Computed values

formula & symmetry & system & theory & remark & result & measured \\
\hline
TaV3O8 & R-3, rhombohedral & in the unit cell of TaIr3O8 & GGA-PBEsol & - & polycrystalline transverse sound velocity 3.558 km/s; elastic-constant Debye temperature T_D 554.0 K & - \\
Cs4Sn2Cl4IBr3 & Amm2, orthorhombic & - & MACE-MPA-0 (machine-learned potential) & without LO-TO splitting & ω_max(Γ) 278 1/cm & - \\
indium bismuthide & P4/nmm, tetragonal & ε_[110] = -1%, uniaxial & r²SCAN & - & cell volume per atom 31.5 Å³/atom & unstrained InBi (P4/nmm): volume 29.88 Å³/atom (diffraction) \\
ScYAsSb & R3m, rhombohedral & - & HSE06 & - & lowest optical-branch frequency at the BZ center (negative for an imaginary mode) 131.1 1/cm & - \\
Ni3Pb4 & C2/m & - & N12 & - & density of electronic states g(E) within roughly 0.2 eV on either side of the Fermi level 0.523 states/eV per atom & - \\
IrTi4Al5 & P4/mmm, tetragonal & - & HSE06 & - & formation enthalpy -0.58 eV atom⁻¹ & - \\
AgCu & P4/mmm, tetragonal & ε_[100] = +1%, uniaxial & PET-OMAD-S (machine-learned potential) & - & E(ε) − E(0) 0.319 meV/atom; uniaxial stress σ (positive in tension) 0.554 GPa & - \\
La3In3ZrTe8 & R-3m, rhombohedral & - & r²SCAN & - & bulk modulus B_0 24 GPa & - \\
CaCoNiGe2 & P42/mmc, tetragonal & - & GGA-PBEsol & - & C12 48.70 GPa; C13 76.52 GPa; C33 164.8 GPa; C44 63.74 GPa; Poisson's ratio ν_H in the Hill approximation 0.273; v_L (polycrystal) 5.222 km/s & - \\
CaAuZn2Ga & I4mm, tetragonal & - & MGGAC & - & density of electronic states g(E) within roughly 0.2 eV on either side of the Fermi level 0.444 states/eV per atom & - \\
C4H12F4O2Se2Sn2 & P-1, triclinic & 1.5 GPa & r2SCAN+D3(BJ) & - & unit-cell parameter a 5.467 Å; length of lattice vector b 7.422 Å; lattice parameter c 7.626 Å; calculated density 3.335 g/cm^3; ⟨d_NN⟩ 1.408 Å; shortest O nearest-neighbour distance 1.715 Å & - \\
NiRhPdGa & F-43m, cubic & - & LDA & - & density of electronic states g(E) within roughly 0.2 eV on either side of the Fermi level 1.199 states/eV per atom; average Fermi velocity 1.658 10⁵ m/s; spin polarization around the Fermi energy -47.65 %; highest spin moment of any atom 0.445 μ_B & - \\
CH3Cl3Sn & Pnma, orthorhombic & shear strain of +2.4% between the [001] and [010] directions & GLLB-SC & - & hole effective mass (harmonic mean over directions) 1.555 m_e & - \\
CdSnO2 & Pmn21, orthorhombic & ε_[010] = +0.75%, uniaxial & rev-vdW-DF2 & doubtful: the gap is so narrow that the bands may be crossed or inverted & calculated electronic band gap 0.09 eV & - \\
MgZn4STe4 & I-4m2, tetragonal & ε_[110] = +3%, uniaxial & LDA & - & electron effective mass 0.10 m_e & - \\
Li2CdGeSe2Te2 & Ama2, orthorhombic & - & r²SCAN & - & calculated density 4.460 g/cm^3; ⟨d_NN⟩ 2.537 Å; unit-cell parameter a 8.490 Å; length of lattice vector b 8.727 Å; lattice parameter c 12.30 Å & - \\